First-principles data

[vdW-DF-cx] Al3PAsSb (Cm): calculated direct gap Eg,dir = 0.902 eV
[r²SCAN] ordered ZnSe0.8Te0.2 (I-4m2), -1% biaxial strain in the (100) plane: volume = 23.5 A^3/atom
[MS1] SnPbSeTe (Pmm2): formation enthalpy = -0.34 eV per atom
[LDA] MoPtNi2 (I4/mmm) (remark: doubtful: it includes the strain energy of another functional's geometry): formation enthalpy = -0.15 eV per atom
[r²SCAN] LaSnN2I (P2_1/m), at 2 GPa: calculated direct gap Eg,dir = 1.781 eV
[GGA-PBEsol] Na4BaAs2 (R-3m) (remark: without LO-TO splitting): highest phonon wavenumber at q = 0 (without LO–TO splitting) = 214 1/cm
[GGA-PBEsol] alpha-quartz SiO2 (remark: without LO-TO splitting): highest phonon wavenumber at q = 0 (without LO–TO splitting) = 1140 1/cm [expt.: highest zone-centre phonon 1157 cm⁻¹ (1.5 K, infrared reflectivity fit)]
[HSE06] zinc-blende GaSb (F-43m), -3% biaxial strain in the (110) plane: calculated direct gap Eg,dir = 0.926 eV, E(ε) − E(0) = 20.36 meV atom⁻¹, average of the two in-plane principal stresses (tension taken as positive) = -3.863 GPa [expt.: unstrained GaSb (F-43m): band gap 0.8 eV (80 K, optical absorption edge)]
[r²SCAN] Heusler HfPd2Sn (Fm-3m): mass density = 12.00 g/cc, nearest-neighbor distance averaged over all atoms = 2.840 Å, a-axis lattice constant = 6.559 Å, mean Hf-site bond distance (CN = 8) = 2.840 Å [expt.: a = 6.527 Å (cubic MnCu2Al-type full Heusler, 300 K, powder XRD)]
[HSE06] TaWAl2 (Pm) (remark: without LO-TO splitting): highest phonon wavenumber at q = 0 (without LO–TO splitting) = 374 1/cm
[r²SCAN] InGa3As3Sb (P3m1): a-axis lattice constant = 4.158 Å, c lattice constant = 13.74 Å, mass density = 5.410 g/cc, nearest-neighbor distance averaged over all atoms = 2.510 Å
[r²SCAN] CuBS2 (I-42d): volume = 14.0 A^3/atom
[GGA-PBEsol] TiTaC (I4_1md): elastic stiffness c33 = 230.0 GPa, elastic stiffness c44 = 117.5 GPa, Poisson's ratio (Voigt–Reuss–Hill average) = 0.374, polycrystalline P-wave velocity = 5.267 km s⁻¹, S-wave velocity of the polycrystalline material = 2.362 km s⁻¹, Debye temperature (elastic) = 335.7 K
[TM] W2CuNi (P4/mmm): volume = 13.4 A^3/atom
[r²SCAN] FeRh3Al2 (P4/mmm): net spin moment = 0.73 μ_B/atom
[GGA-PBEsol] NaCd2AlS4 (I-42m): elastic stiffness c13 = 45.65 GPa, elastic stiffness c33 = 49.00 GPa, elastic stiffness c44 = 24.53 GPa, Poisson's ratio (Voigt–Reuss–Hill average) = 0.362, polycrystalline P-wave velocity = 4.477 km s⁻¹, S-wave velocity of the polycrystalline material = 2.082 km s⁻¹
[GGA-PBEsol] TiRuPdPt (Pmmm): Poisson's ratio (Voigt–Reuss–Hill average) = 0.274, polycrystalline P-wave velocity = 5.739 km s⁻¹, S-wave velocity of the polycrystalline material = 3.201 km s⁻¹, Debye temperature (elastic) = 437.7 K
[HSE06] InAlGaP2Sb (Cm): volume = 24.9 A^3/atom
[optB88-vdW] Sr2PtH4 (I4/mmm), -1% biaxial strain in the (001) plane: E(ε) − E(0) = 0.937 meV atom⁻¹, average of the two in-plane principal stresses (tension taken as positive) = -1.009 GPa
[HSE03] Cu2SiO4 (I-42d), +1.6% biaxial strain in the (001) plane, other dimensions held: net spin moment = 0.29 μ_B/atom
[GGA-PBEsol] Zr2WGe2Si4 (C222): intrinsic resistivity at 300 K = 18.9 μΩ·cm
[PET-OMat-S (machine-learned potential)] FeNbF6 (Fm-3m): volume = 17.1 A^3/atom [expt.: FeNbF6 (R-3): volume 14.85 Å³/atom (diffraction)]
[DD-r2SCANH] MgZn3Se3Te (P3m1), +1% biaxial strain in the (11-20) plane: calculated direct gap Eg,dir = 1.849 eV
[GGA-PBEsol] MgMnC2O6 (R-3), -0.5% biaxial strain in the (10-10) plane: largest local spin magnetic moment μ_spin = 4.335 Bohr magnetons, E(ε) − E(0) = 0.292 meV atom⁻¹, average of the two in-plane principal stresses (tension taken as positive) = -0.968 GPa
[r²SCAN] FrLiHgS2 (I-4m2), +2.25% shear strain between [110] and [001]: E(ε) − E(0) = 0.593 meV atom⁻¹, shear stress = 0.318 GPa
[TM] Hf2ZrTiN4 (Pmmm): density of states within about 0.2 eV of the Fermi energy = 0.361 states/eV per atom
[MACE-MPA-0 (machine-learned potential)] Nb4GaSi (I422): volume = 16.8 A^3/atom
[RS-DDH] ordered AlAs0.25Sb0.75 (P-4m2), +2% uniaxial strain along [100]: calculated direct gap Eg,dir = 1.289 eV
[PET-OMat-S (machine-learned potential)] TiNiSi4 (R-3m): incompressibility = 122 GPa
[r²SCAN] M-type LuTaO4 (C2/c): incompressibility = 173 GPa
[MACE-MPA-0 (machine-learned potential)] Hf3Si4C7 (R3m): volume = 12.9 A^3/atom
[r2SCAN+rVV10] r-BN (R3m), -0.75% biaxial strain in the (0001) plane: E(ε) − E(0) = 3.753 meV atom⁻¹, average of the two in-plane principal stresses (tension taken as positive) = -8.876 GPa